First-principles data

DFT (PBEsol) run on K3Br2ClF6 (No. 12) finished: volume = 23.0 Å³ per atom
rVV10 run on Sn3HfS3Se5 (No. 156), +0.5% uniaxial strain along [11-20] finished: volume = 25.6 Å³ per atom
PET-MAD-S 1.6 (machine-learned potential) run on Nb2Ta2C3 (No. 160) finished: volume = 12.4 Å³ per atom
DFT-LDA run on CdBeGeS4 (No. 82) finished: volume = 19.8 Å³ per atom
GFN1-xTB (tight binding) run on Al3GaP3As (No. 38) finished: volume = 21.7 Å³ per atom
r2SCAN+D3(BJ) run on Ga2CaSiN4 (No. 121), at 3 GPa finished: volume = 11.3 Å³ per atom
r2SCAN meta-GGA run on delafossite copper gallium oxide, +0.8% uniaxial strain along [0001] finished: volume = 10.9 Å³ per atom; vs expt.: unstrained CuGaO2 (R-3m): volume = 11.32 Å³/atom (diffraction)
PET-OMAD-S (machine-learned potential) run on chalcopyrite AgInSe2 (I-42d), -4.5% uniaxial strain along [110] finished: volume = 26.9 Å³ per atom; vs expt.: unstrained AgInSe2 (I-42d): volume = 27.00 Å³/atom (diffraction)
r2SCAN meta-GGA run on Hg4SSeTe2 (No. 121) finished: volume = 31.5 Å³ per atom
DFT (PBEsol) run on ZnHgMg2S4 (No. 156) finished: volume = 22.4 Å³ per atom
r2SCAN+SOC run on ZnRh2Mo (No. 47) finished: volume = 14.1 Å³ per atom
PET-OMat-S+D3(BJ) (machine-learned potential) run on SeO3 (P21/c) finished: volume = 15.4 Å³ per atom; vs expt.: SeO3 (P-421c): volume = 15.32 Å³/atom (diffraction)
PET-OMat-S (machine-learned potential) run on IrLaSb (No. 194) finished: volume = 25.2 Å³ per atom
MS2 run on SrTa2O6 (P-31m) finished: volume = 14.5 Å³ per atom; vs expt.: SrTa2O6 (Pnma): volume = 13.12 Å³/atom (diffraction)
r2SCAN meta-GGA run on Ti2HfC (No. 65) finished: volume = 15.6 Å³ per atom
HISS run on RhFe2 (No. 227) (remark: doubtful) finished: volume = 13.2 Å³ per atom
DFT (PBEsol) run on PbSn5C4Ge2 (No. 1) finished: volume = 19.9 Å³ per atom
PET-MAD-S 1.6 (machine-learned potential) run on NbTiSiC (No. 186) finished: volume = 13.4 Å³ per atom
optB86b-vdW run on SnV3C2 (No. 194) finished: volume = 11.8 Å³ per atom
r2SCAN meta-GGA run on AgCa3Sr (No. 221) finished: volume = 41.4 Å³ per atom
PET-OMAD-S (machine-learned potential) run on ZrMoSi2 (Pmm2) finished: volume = 16.2 Å³ per atom
AM05 run on BaSr4S5 (No. 139) finished: volume = 28.0 Å³ per atom
AM05 run on Ga2AgAu2Lu (No. 164) finished: volume = 17.9 Å³ per atom
DFT (PBEsol) run on Pd2P4SO11 (No. 3) finished: volume = 14.6 Å³ per atom
r2SCAN+D3(BJ)-ATM run on NbScSr2O6 (No. 225) finished: volume = 13.2 Å³ per atom
SevenNet-0 (machine-learned potential) run on Ba4As (No. 221) finished: volume = 56.1 Å³ per atom
PET-OMat-S (machine-learned potential) run on GaMnGe (No. 129), -3.6% biaxial strain in the (100) plane finished: volume = 14.6 Å³ per atom
r2SCAN+D3(BJ) run on Sn2WS5Te (No. 156) finished: volume = 21.9 Å³ per atom
DFT (PBEsol) run on Au5SiP (P4/mmm) finished: volume = 17.3 Å³ per atom
SevenNet-0 (machine-learned potential) run on Cd2NiCo (No. 123) (remark: doubtful: it relaxed to a cell whose proportions differ from the given one's by over 8%) finished: volume = 15.2 Å³ per atom
r2SCAN meta-GGA run on eta-Sn4Au (No. 68) finished: volume = 25.5 Å³ per atom; vs expt.: Sn4Au (Aea2): volume = 24.84 Å³/atom (diffraction)
DFT-LDA run on PdPtHf4 (No. 123), +2.4% uniaxial strain along [001] finished: volume = 18.4 Å³ per atom